r2SCAN run on rhombohedral Zr3Sn2N2 in R-3m, rhombohedral finished: calculated E_gap = 0.00 eV
HSEsol run on rhombohedral Ba7EuZr2Ti6O24 in R3m, rhombohedral finished: calculated E_gap = 1.38 eV
r2SCAN run on beta-Si3N4 in P63/m, hexagonal finished: calculated E_gap = 4.98 eV; vs experimental value: Si3N4 (amorphous): band gap 5.0 eV (approximate value)
HSE06 run on orthorhombic Be7Al2P2S4Cl6 in C222, orthorhombic finished: calculated E_gap = 4.01 eV
HSEsol run on cubic Zn24Be7SnTe32 in P-43m, cubic finished: calculated E_gap = 1.60 eV
r2SCAN run on hexagonal TiNbN2 in P63/mmc, hexagonal finished: calculated E_gap = 0.00 eV
G0W0 with spin-orbit coupling run on In12Ga4BiP15 in I-43m finished: calculated E_gap = 1.21 eV
HSE06 run on tetragonal Sr2CuTeF3 in P4/nmm, tetragonal finished: calculated E_gap = 2.76 eV
r2SCAN run on cubic BaPdS in P213, cubic, without spin polarization finished: calculated E_gap = 0.97 eV
HSE06 run on monoclinic Zn23SiS24 in Cm, monoclinic finished: calculated E_gap = 1.79 eV
HSE06 run on orthorhombic RaGe4O9 in Pna21, orthorhombic finished: calculated E_gap = 4.91 eV
HSE06 run on cubic LiCa4B3N6 in Im-3m, cubic finished: calculated E_gap = 3.37 eV
HSE06 run on tetragonal Si39C41 in P-42m, tetragonal finished: calculated E_gap = 2.07 eV
HSE06 run on claudetite I (As2O3) finished: calculated E_gap = 5.06 eV; vs experimental value: band gap 4.0 eV (monoclinic)
r²SCAN+U run on tetragonal AlCrMoO6 in P42nm, tetragonal finished: calculated E_gap = 1.31 eV
HSE06 run on double perovskite Ca2MgTeO6 finished: calculated E_gap = 5.29 eV
HSE06 run on monoclinic Ba5Ag2As2S in C2/m, monoclinic finished: calculated E_gap = 1.12 eV
HSE06+D3 run on orthorhombic CuHgSeBr in Pmma, orthorhombic finished: calculated E_gap = 2.00 eV
HSE06 run on orthorhombic ordered In0.5Al0.5O in Pna21, orthorhombic finished: calculated E_gap = 1.69 eV
r2SCAN run on triclinic BAs3N in P1, triclinic finished: calculated E_gap = 1.61 eV
HSE06 run on monoclinic ordered Ga0.75Al1.25O3 in C2/c, monoclinic finished: calculated E_gap = 4.91 eV
HSE06 run on trigonal ordered In0.5Ga0.5N in P3m1, trigonal finished: calculated E_gap = 0.79 eV; vs experimental value: In0.5Ga0.5N (alloy, wurtzite, P63mc): band gap 1.75 eV (film, 295 K, optical absorption)
HSE06 run on CaMgMo6S8 in P-1 finished: calculated E_gap = 2.00 eV
r²SCAN+rVV10 run on triclinic Sc9Bi5O5 in P-1, triclinic finished: calculated E_gap = 0.00 eV
r2SCAN run on monoclinic Hf12O23 in Cm, monoclinic finished: calculated E_gap = 1.88 eV
r²SCANh run on triclinic AgBi12In19O48 in P1, triclinic finished: calculated E_gap = 1.85 eV
HSE06 run on rhombohedral YZn3AlTi3O12 in R-3, rhombohedral finished: calculated E_gap = 3.93 eV
HSE06 run on monoclinic ScAl(BO3)2 in P2/c, monoclinic finished: calculated E_gap = 6.54 eV
HSE06 run on triclinic Tl4Ca8FeTiTa10O39 in P1, triclinic finished: calculated E_gap = 1.84 eV
HSE06 run on ZrSe2 in I41/amd finished: calculated E_gap = 0.51 eV; vs experimental value: ZrSe2 (1T, P-3m1): band gap 1.2 eV
HSE06 run on monoclinic BaGeSi5N8 in Cc, monoclinic finished: calculated E_gap = 4.65 eV
HSE06 run on monoclinic AgAs2O6 in C2/m, monoclinic finished: calculated E_gap = 2.01 eV